Crystal; Symmetry; System; Method; V/N [Å³/atom]; lab value
AlN; F-43m; at 1.5 GPa; PET-MAD-S 1.6 (machine-learned potential); 10; AlN (P63mc) at ambient pressure: volume 10.43 Å³/atom (diffraction)
LaPd2Al; R-3m; -; r2SCAN; 21; -
TlBiSTe; R3m, No. 160; -; LDA; 29; -
TiNb2Ru3; P4/mmm, No. 123; -; HSE06; 15; -
rucklidgeite (PbBi2Te4); R-3m; -; rVV10; 36; -
V4C; I4_1/amd, No. 141; -; PBEsol; 12; -
wurtzite BeTe; P63mc; at 2 GPa; r2SCAN; 22; -
Li2InBiTe4; P2/m; -; PET-OMAD-S (machine-learned potential); 27; -